| formula | symmetry | method | volume per atom [Å3/atom] | expt. |
|---|---|---|---|---|
| YTaO4 | P-4m2 | PBE | 11.7 | YTaO4 (P2/c): volume 12.21 Å³/atom (diffraction) |